DFT results

Within LAK, C3 Hf2 Ti1 (P$\bar{3}$m1, no. 164) is found to have an electronic density of states near the Fermi level (within about 0.2 eV) of 0.114 states/eV per atom.
Within rev-vdW-DF2, SnMoSe4 (P-6m2) (-2% biaxial strain in the (0001) plane) is found to have a strain along the (0001) plane normal of 2.071 %.
ordered In$_{0.5}$Ga$_{2.5}$P$_2$ (R3m, no. 160) was studied in SevenNet-0 (machine-learned potential), where its shear modulus (VRH average) equals 20.93 GPa, its E$_{Hill}$ equals 55.88 GPa, its elastic constant C$_{11}$ equals 87.46 GPa, its elastic constant C$_{12}$ equals 42.89 GPa, its elastic constant C$_{13}$ equals 39.90 GPa and its elastic constant C$_{33}$ equals 87.77 GPa.
ordered W$_{0.25}$Mo$_{0.75}$O$_3$ (Pm, no. 6) (-0.75% biaxial strain in the (001) plane) was studied in rev-vdW-DF2, where its m$_e$* equals 0.80 mₑ.
Within MS2, Ba2LaAg5Te6 (C2/m) is found to have a hole eff. mass (directional harmonic avg.) of 0.380 mₑ.
Within WC, ordered Mg$_{0.5}$Cd$_{0.5}$In$_{0.5}$Ga$_{1.5}$O$_4$ (R3m, no. 160) (remark: doubtful: it includes the strain energy of another functional's geometry) is found to have a formation enthalpy of -1.88 eV per atom.
Within DFT-PBEsol, HfTiO4 (P21) (-0.75% biaxial strain in the (001) plane) is found to have a d$_{max}$ from Hf to its first coordination shell of 2.201 Å.
Within MACE-MPA-0 (machine-learned potential), Ni2 Pd1 Pt3 Si3 (Amm2, no. 38) is found to have a lowest zone-center optical phonon frequency (negative if imaginary) of 26.10 cm⁻¹.
Within MACE-MPA-0 (machine-learned potential), InGaAsSb (R3m) is found to have a mean atomic volume of 30.2 Å³/atom.
Al3 Lu1 O6 (R3, no. 146) was studied in MACE-MPA-0+D3(BJ) (machine-learned potential) (remark: without LO-TO splitting), where its top zone-centre optical mode equals 737 cm⁻¹.
Within SevenNet-l3i5 (machine-learned potential), Cl4 Cs2 Fe1 (I4/mmm, no. 139) is found to have a mean atomic volume of 32.0 Å³/atom.
Zn2Cl3Br (P3m1) was studied in PBE+D3(BJ), where its mass density equals 3.939 g/cm³, its average nearest-neighbor distance equals 2.501 Å, its a-axis lattice constant equals 3.608 Å, its c-axis length equals 11.86 Å and its mean distance between the zinc site and the 6 closest atoms equals 2.509 Å.
cubic double perovskite barium iron molybdate was studied in PET-OMat-S (machine-learned potential), where its mean atomic volume equals 13.9 Å³/atom. In experiments on it, the volume is 13.13 Å³/atom (diffraction).
ordered GaTe$_{0.25}$Se$_{0.5}$S$_{0.25}$ (P3m1, no. 156) was studied in PET-MAD-S 1.6+D3(BJ) (machine-learned potential), where its formation enthalpy equals -0.63 eV per atom.
C2 Hf1 P2 Ta3 (P3m1, no. 156) was studied in MACE-MPA-0 (machine-learned potential), where its compression modulus equals 228 GPa.
Within PBE+D3(BJ), rock-salt NaI (remark: without LO-TO splitting) is found to have a top zone-centre optical mode of 128 cm⁻¹. Experiment gives NaI (Fm-3m) a highest zone-centre phonon of 115 cm⁻¹ (film, far-infrared transmission).
Within DFT-PBE, B6 Co9 Ni12 W2 (Fm$\bar{3}$m, no. 225) is found to have a net spin moment of 0.24 μB per atom.
Within WC, stishovite (SiO2) (P42/mnm) is found to have a calculated bandgap of 5.14 eV. As measured, it has an optical gap of 8.75 eV (single crystal, 290 K, optical absorption threshold).
Al2 C3 Hf8 N3 (P$\bar{3}$m1, no. 164) was studied in MACE-MPA-0 (machine-learned potential), where its shear modulus (VRH average) equals 119.2 GPa, its E$_{Hill}$ equals 295.3 GPa, its elastic constant C$_{11}$ equals 361.1 GPa, its elastic constant C$_{12}$ equals 107.5 GPa, its elastic constant C$_{13}$ equals 115.5 GPa and its elastic constant C$_{33}$ equals 303.0 GPa.
Mo1 Se1 Te1 (P6$_3$mc, no. 186) was studied in optB88-vdW (remark: doubtful), where its m$_e$* equals 0.65 mₑ.
Within PBE+D3, Mg3ZnSe4 (Cmmm) is found to have a lowest zone-center optical phonon frequency (negative if imaginary) of 45.65 cm⁻¹.
C1 S4 Sn1 (C2/m, no. 12) was studied in DFT-PBEsol (remark: doubtful), where its m$_e$* equals 0.69 mₑ.
C3 Nb1 Ti1 W1 (P3m1, no. 156) was studied in DFT-PBEsol, where its mean atomic volume equals 10.4 Å³/atom.
Within PBEsol+D3(BJ), ordered In$_{0.5}$Ga$_{0.5}$Se (P3m1, no. 156) (+1.5% uniaxial strain along [11-20]) is found to have a mean atomic volume of 25.4 Å³/atom.